Computed values

formula  space group  system  method  remark  result  measured
rhombohedral InGaS3  R3c  neutral In-site vacancy, 30-atom cell, from the pure elements  MACE-MPA-0 (machine-learned potential)  -  ΔEf 3.72 eV  -
hexagonal-diamond Ge  P63/mmc  (0001) face, 13.4 Å film, hydrogen-capped  PBEsol  -  valence band maximum below the vacuum level 4.21 eV  -
Al4Ni3Ag  R-3m  -  SevenNet-0 (machine-learned potential)  -  heat of formation -0.29 eV per atom  -
C15 SrPd2  -  neutral N at an interstitial site, 24-atom cell  LDA  -  mean density of states in a window of roughly ±0.4 eV centred on EF 0.457 states/eV per atom  -
tetragonal SnO  -  atomically thin sheet, 5 layers  LDA  -  energy of cleavage 0.58 J m-2  -
LiMgAs  P4/nmm  (100) surface, 11.8 Å film  PBEsol  -  surface energy σ 0.86 J m-2  -
monoclinic In4AlGaP3As3  Cm  -  PBE  -  calculated density 4.656 g/cm³; nearest-neighbor distance averaged over all atoms 2.505 angstrom; a-axis length 21.78 angstrom; b-axis lattice constant 4.187 angstrom; c 7.244 angstrom; interaxial angle β in the conventional cell 109.4 °  -
rhombohedral ordered Ta0.5Nb0.5C  R-3m  (11-20) face, 7.9 Å film  PBEsol  -  E_vac − EF 3.99 eV  -
MgTe  F-43m  Sb substituting for Mg, 12.5% Sb  PBE  doubtful: the moment doesn't fit the electron count, so bands are partly filled on this k-mesh  total magnetic moment per cell 0.876 Bohr magnetons; maximum atom-resolved spin moment 0.222 Bohr magnetons  -
pyrite-type IrO2  -  (001) face, 12.2 Å film  PBEsol  -  mean density of states in a window of roughly ±0.2 eV centred on EF 0.755 states/eV per atom  -
monoclinic ordered SrCaSn0.25Ge0.75  Pm  -  RPBE+D3  -  hole effective mass mh* harmonically averaged over directions 0.397 m0  -
ordered Sn0.75Ge0.25C  -  atomically thin sheet  PBEsol  -  mean in-plane stiffness (2D Young's modulus) 107.3 N/m  -
orthorhombic ScNbB2  Pmn21  (100) face, 6.3 Å film  PBE  -  surface energy σ 2.54 J m-2  -
3R-CuRhO2  -  neutral O-site vacancy, under +3% of biaxial strain in the (0001) plane, 28-atom cell  PBEsol  -  mean radial displacement of the defect's first coordination shell (positive outward) -0.195 angstrom; maximum host-atom displacement 0.419 angstrom  -
Ba2PtAuAs2  P-6m2  -  PET-MAD-S 1.6 (machine-learned potential)  -  lowest zone-centre optic mode frequency (negative when imaginary) 48.79 cm^-1  -
CdI2-type MgI2  -  atomically thin sheet, 1 layer  r2SCAN+D3(BJ)  -  valence band maximum below the vacuum level 6.73 eV  -
Ge3Si  P3m1  neutral Ge vacancy (site 5 of 6), 32-atom cell, Si-rich  MACE-MPA-0 (machine-learned potential)  -  ΔEf 1.80 eV  -
Hf2ZrTiO8  I-4  -  PBEsol  -  atomic volume 10.8 Å³ per atom  -
rhombohedral ordered AlAs0.5Sb0.5  R3m  -  PBEsol  -  a-axis length 4.189 angstrom; c 20.57 angstrom  -
orthorhombic PbBr2  Cmce  atomically thin sheet, 4 layers  LDA  -  energy of cleavage 0.15 J m-2  -
cubic Co3Pd  Pm-3m  -  PBEsol  -  direction-averaged Drude plasma frequency 6.675 eV; ⟨ρλ⟩ (orientational average) 5.415 10⁻¹⁶ Ω m²; ΔE_mix vs. Fm-3m Pd and Fm-3m Co 60.82 meV/atom; Poisson's ratio (Hill) 0.291; longitudinal sound speed in the polycrystalline material 5.995 km s⁻¹; transverse sound velocity vt of the polycrystalline aggregate 3.254 km s⁻¹  -
monoclinic ordered Si0.5Ge2.5N4  Pm  neutral N-site vacancy (site 5 of 8), 28-atom cell, from the pure elements  PBE+D3  doubtful: it includes the strain energy of another functional's geometry  ΔEf 2.29 eV  -
orthorhombic ordered Ga0.5Al0.5P0.5Sb0.5  P2221  -  optB86b-vdW  -  atomic volume 24.8 Å³ per atom  -
trigonal Ge2SiC  P3m1  (11-20) face, 7.1 Å film  PBEsol  doubtful: the gap is so narrow that the bands may be crossed or inverted  computed VBM–CBM gap 0.13 eV  -
rhombohedral TlIn  R-3m  (11-20) face, 7.0 Å film  r2SCAN  doubtful: it includes the strain energy of another functional's geometry  surface energy σ 0.34 J m-2  -
zincblende AlP  F-43m  neutral P-site vacancy, 54-atom cell  revPBE  doubtful: the moment doesn't fit the electron count, so bands are partly filled on this k-mesh  total magnetic moment per cell 0.747 Bohr magnetons; maximum atom-resolved spin moment 0.031 Bohr magnetons  -
rhombohedral Au4Ag  R-3m  (10-11) face, 10.1 Å film  PBE+D4  doubtful: it includes the strain energy of another functional's geometry  surface energy σ 1.48 J m-2  -
chalcopyrite-type ZnSnSb2  -  -  HSE06  -  computed VBM–CBM gap 0.31 eV  band gap 0.4 eV
cubic Li2PtGa  F-43m  (110) face, 4.2 Å film  PBE  doubtful: it includes the strain energy of another functional's geometry  surface energy σ 0.79 J m-2  -
monoclinic ordered In0.5Ga0.25Al0.25P  Cm  (010) face, 6.0 Å film  PBE  doubtful: it includes the strain energy of another functional's geometry  surface energy σ 0.64 J m-2  -
trigonal CuGaSSe  P3m1  (11-20) face, 5.8 Å film  PBEsol  -  valence band maximum below the vacuum level 5.25 eV  -
half-Heusler MgCuSn  -  neutral B at an interstitial site, 24-atom cell  PBE  -  maximum host-atom displacement 0.243 angstrom  -